Calculated properties

With DFT-LDA, we obtain for Na2LiY3S6 (C2/m) a bulk modulus of 54 GPa. With GGA-PBEsol, we obtain for B1 BaSe (at 3 GPa) a V/N of 32.9 Å3/atom. In experiments on BaSe (Fm-3m) at ambient pressure, the volume is 35.94 Å³/atom (diffraction). Calculations on zinc-blende GaSb (F-43m) with GGA-PBE yield a V/N of 30.0 Å3/atom. Calculations on rock salt SrO (No. 225) (+2.25% biaxial strain in the (001) plane) with GGA-PBEsol yield a m<sub>h</sub>* (harmonic average over directions) of 0.829 m_0, a total energy per atom referenced to zero strain of 9.801 meV per atom and an average in-plane stress (tensile positive) of 3.988 GPa. Calculations on CaO (+3.6% biaxial strain in the (001) plane) with r²SCAN yield a V/N of 14.7 Å3/atom. Measurements on unstrained CaO (Fm-3m) find a volume of 13.91 Å³/atom (diffraction). With GGA-PBEsol, we obtain for Ga<sub>2</sub>Ni<sub>2</sub>Lu (No. 139) a min. optical phonon freq. at Γ (imag. as negative) of 92.84 1/cm. With PET-OMAD-S (machine-learned potential), we obtain for Ni<sub>3</sub>O<sub>2</sub> (No. 166) (remark: without LO-TO splitting) a highest Γ-point phonon frequency of 687 1/cm. With GGA-PBEsol, we obtain for NaN<sub>3</sub> (No. 166) (+1% uniaxial strain along [11-20]) (remark: without LO-TO splitting) a highest Γ-point phonon frequency of 2248 1/cm.